At the MACE-MPA-0 (machine-learned potential) level, Ca<sub>2</sub>MgCo<sub>2</sub> (C2/m) (remark: doubtful: it relaxed to a cell whose proportions differ from the given one's by over 8%) shows a mean atomic volume of 21.7 A^3/atom. According to DFT-PBEsol, Mg2Pb3Se3TeS (Imm2) has an optical absorption threshold at 10 per micron of 1.585 eV, a reflectivity at 589 nm of 50.67 %, a n(589 nm) of 5.269, an optical constant k at λ = 589 nm of 1.851, a n(193 nm) of 1.589 and an optical constant k at λ = 193 nm of 1.983. At the HSE12s level, NbMo<sub>2</sub>Al<sub>8</sub> (100) (C2/m) (thickness t = 13.6 Å) (remark: doubtful: it includes the strain energy of another functional's geometry) shows a γ<sub>surf</sub> of 2.20 J/m^2. At the DFT-r2SCAN level, a neutral B interstitial in Ba2CuN2 (I4/mmm) (25-atom cell) shows an electronic density of states near the Fermi level (within about 0.4 eV) of 0.399 states/eV per atom. According to DFT-HSE06, Sc<sub>4</sub>AsTe<sub>3</sub> (I4/mmm) has an electronic density of states near the Fermi level (within about 0.2 eV) of 0.390 states/eV per atom. At the OFR2 level, a neutral Al vacancy (VAl) (site 3 of 3) in Sc<sub>3</sub>InAl<sub>3</sub>N<sub>7</sub> (Cm) (42 atoms/cell) (remark: doubtful: the moment doesn't fit the electron count, so bands are partly filled on this k-mesh) shows a computed widest band gap in the vicinity of the Fermi level of 1.761 eV and a computed E<sub>LUMO</sub> − E<sub>HOMO</sub> of 0.000 eV. At the BEEF-vdW level, Ti<sub>2</sub>NbSi<sub>6</sub> (001) (C222) (thickness t = 13.1 Å) shows a computed bandgap of 0.00 eV. According to r2SCAN+SOC, δ-Pd<sub>2</sub>Al<sub>3</sub> has an electronic density of states near the Fermi level (within about 0.4 eV) of 0.225 states/eV per atom. At the DFT-HSE06 level, CsZnInP2 (C2/m) shows a min. internuclear distance of 2.467 Å. According to DFT-HSE06, Rh<sub>2</sub>Ni<sub>3</sub> (001) (Immm) (thickness t = 19.2 Å) has an electronic density of states near the Fermi level (within about 0.2 eV) of 0.377 states/eV per atom, a degree of spin polarisation around E<sub>F</sub> of -47.31 % and a maximum atom-resolved spin moment of 1.270 μ_B. According to MVS, a thin (100)-oriented layer of TiIrAl<sub>2</sub> (thickness ~8 Å, Pt replacing the outermost Al atoms) has an electronic density of states near the Fermi level (within about 0.2 eV) of 0.463 states/eV per atom. According to HSE06+D3(BJ), Te-site P (PTe) (site 1 of 2) in Hf<sub>2</sub>Se<sub>3</sub>Te (P3m1) (1/8 substitution) has an electronic density of states near the Fermi level (within about 0.4 eV) of 0.085 states/eV per atom. At the PET-OMat-S (machine-learned potential) level, TaZn<sub>8</sub> (I4/mmm) shows a mean atomic volume of 15.1 A^3/atom. According to DFT-r2SCAN, Np-site La (LaNp) in NpO<sub>2</sub> (neptunium dioxide) (Fm-3m) (1/8 substitution) has a total spin magnetic moment of the cell of 20 μ_B and a maximum atom-resolved spin moment of 2.596 μ_B. At the EAM (force field) level, Ti<sub>5</sub>Ni<sub>3</sub> (Im-3m) shows a K<sub>0</sub> of 120 GPa. At the DFT-PBEsol level, CoNi<sub>3</sub>Mn<sub>4</sub> (Im-3m) (remark: doubtful) shows a mixing energy relative to NiMn and CoMn in the Pm-3m structure of 3.122 meV atom⁻¹. At the DFT-r2SCAN level, YZrP<sub>2</sub> (10-10) (R-3m) (thickness t = 11.0 Å) shows a nearest-neighbor distance averaged over all atoms of 2.612 Å, a slab thickness between the outermost nuclei of 9.978 Å and a min. internuclear distance of 2.447 Å. At the DFT-PBEsol level, Bi-site Zr (ZrBi) in beta-CsBiS<sub>2</sub> (P2<sub>1</sub>/c) (1/8 substitution) shows a mean dopant-site bond length (CN = 5) of 2.509 Å and a ΔV/V (per-atom volumes) of 1.101 %. At the DFT (LDA) level, S-site Br (BrS) (site 1 of 7) in Hf<sub>2</sub>Zr<sub>2</sub>S<sub>7</sub>Se (P3m1) (1/28 substitution) (remark: doubtful) shows a total spin magnetic moment of the cell of 0.002 μ_B and a maximum atom-resolved spin moment of 0.001 μ_B. According to DFT-PBEsol, Bi2WO6 (Aea2) has a mean atomic volume of 13.7 A^3/atom. In the lab, Bi2WO6 (Pca21) shows a volume of 13.55 Å³/atom (diffraction). At the DFT-PBEsol level, Y<sub>2</sub>V<sub>2</sub>O<sub>7</sub> (110) (C2/m) (thickness t = 10.7 Å) shows an E<sub>vac</sub> − E<sub>CBM</sub> of 2.89 eV. At the rev-vdW-DF2 level, AlGaPbBr<sub>6</sub> (R3) shows a single-crystal elastic constant C44 of 3.72 GPa, a Γ-point frequency of the computational cell's topmost phonon branch of 380.4 cm-1, a mixing energy relative to Ga<sub>2</sub>PbBr<sub>6</sub> and Al<sub>2</sub>PbBr<sub>6</sub> in the R3 structure of -17.48 meV atom⁻¹, a Poisson's ratio (Voigt–Reuss–Hill average) of 0.288 and a m<sub>h</sub>* (harmonic average over directions) of 1.248 mₑ. According to MS0, Sb substituting for S in chalcopyrite AgAlS2 (I-42d) (1 in 16) has a total spin magnetic moment of the cell of 0.998 μ_B and a maximum atom-resolved spin moment of 0.223 μ_B. According to DFT-HSE06, a neutral Ag vacancy (VAg) in LaAgOSe (P4/nmm) (32 atoms/cell) has a computed widest band gap in the vicinity of the Fermi level of 2.309 eV and a computed E<sub>LUMO</sub> − E<sub>HOMO</sub> of 0.000 eV.